Cu2PbGeO4 (P-3m1), P = 4 GPa / PBE / average volume per atom 15 Å³ per atom
ordered GaP0.5As0.5 (F-43m) / PBE / average volume per atom 22 Å³ per atom
Mn3PtN (P-4m2) / r2SCAN / average volume per atom 13 Å³ per atom; vs measured: Mn3PtN (Pm-3m): volume = 12.53 Å³/atom (diffraction)
SiI3 (C2/m) / LDA / average volume per atom 38 Å³ per atom; vs measured: SiI3 (R-3): volume = 40.90 Å³/atom (173 K, diffraction)
Li5Rh6Ni2C4 (Cmmm) / PBE / average volume per atom 11 Å³ per atom
WS2 (P63/mmc), (0001) biaxial strain, ε = -1.2% / GFN1-xTB (tight binding) / average volume per atom 17 Å³ per atom; vs measured: unstrained WS2 (P63/mmc): volume = 17.68 Å³/atom (diffraction)
ordered In0.5Ga0.5Sb (P3m1), under uniaxial strain of -1% in the [1-100] direction / PET-MAD-S 1.6+D3(BJ) (machine-learned potential) / average volume per atom 31 Å³ per atom
ZrPtSi2 (Pmn21), -3% biaxial strain in the (001) plane / MACE-MPA-0 (machine-learned potential) / average volume per atom 15 Å³ per atom
Ba2ZrTiO6 (P4mm) / rigid-ion Morse (force field) / average volume per atom 14 Å³ per atom
Ca3LaGe8 (P-4m2) / PBE / average volume per atom 24 Å³ per atom
MnSiN2 (Pna21) / PET-OMat-S (machine-learned potential) / average volume per atom 11 Å³ per atom; vs measured: volume = 10.83 Å³/atom (diffraction)
Sr2ZrTiO6 (Fm-3m) / PBEsol / average volume per atom 13 Å³ per atom
WNb3Se7Te (P3m1), (0001) biaxial strain, ε = +1.5% / r2SCAN+D3(BJ) / average volume per atom 23 Å³ per atom
Mo2IrCo (P3m1), (0001) biaxial strain, ε = +0.5% / PET-OMat-S (machine-learned potential) / average volume per atom 14 Å³ per atom
InBe4Au3 (R3) / PBE / average volume per atom 14 Å³ per atom
TaSi3C4 (P3m1) / PET-OMat-S (machine-learned potential) / average volume per atom 11 Å³ per atom
ordered W0.5Mo0.5S2 (R3m) / PBE+D3(BJ) / average volume per atom 17 Å³ per atom
Au, P = 4 GPa / r2SCAN / average volume per atom 17 Å³ per atom; vs measured: Au (Fm-3m) at ambient pressure: volume = 16.96 Å³/atom (diffraction)
Al4Se3S (P3m1) / PBE+D3(BJ) / average volume per atom 24 Å³ per atom
Rb2InAlSe4 (I-42m) / LDA / average volume per atom 27 Å³ per atom
Zn2Ge3Pb3O8 (P4mm) / LDA / average volume per atom 15 Å³ per atom
GaAl2P3 (I-4m2), (100) biaxial strain, ε = -1% / LDA / average volume per atom 20 Å³ per atom
KBSi2O6 (P212121), at 4.5 GPa / r2SCAN / average volume per atom 11 Å³ per atom; vs measured: KBSi2O6 (P212121) at ambient pressure: volume = 12.23 Å³/atom (diffraction)
GeO2 (Pna21) / PBE / average volume per atom 16 Å³ per atom; vs measured: GeO2 (P42/mnm): volume = 9.21 Å³/atom (diffraction)
ScCdInO4 (R3m) / r2SCAN / average volume per atom 14 Å³ per atom
Sc3PbB (Pm-3m), at 6 GPa / PET-OMat-S (machine-learned potential) / average volume per atom 19 Å³ per atom; vs measured: Sc3PbB (Pm-3m) at ambient pressure: volume = 19.75 Å³/atom (diffraction)
ordered W0.5Mo0.5 (Cmmm) / SCAN / average volume per atom 16 Å³ per atom
ZrTi2MoN4 (R3m), P = 1.5 GPa / PBE / average volume per atom 10 Å³ per atom
W (Fm-3m) / GFN1-xTB (tight binding) / average volume per atom 17 Å³ per atom; vs measured: W (Im-3m): volume = 15.85 Å³/atom (diffraction)
Si / LAK / average volume per atom 20 Å³ per atom; vs measured: volume = 20.02 Å³/atom (298 K, diffraction)
Cd2FeClBr5 (P3m1), (0001) biaxial strain, ε = -0.75% / rVV10 / average volume per atom 27 Å³ per atom
Ga6PAs2Sb3 (Pm), under uniaxial strain of -0.5% in the [010] direction / PBEsol / average volume per atom 25 Å³ per atom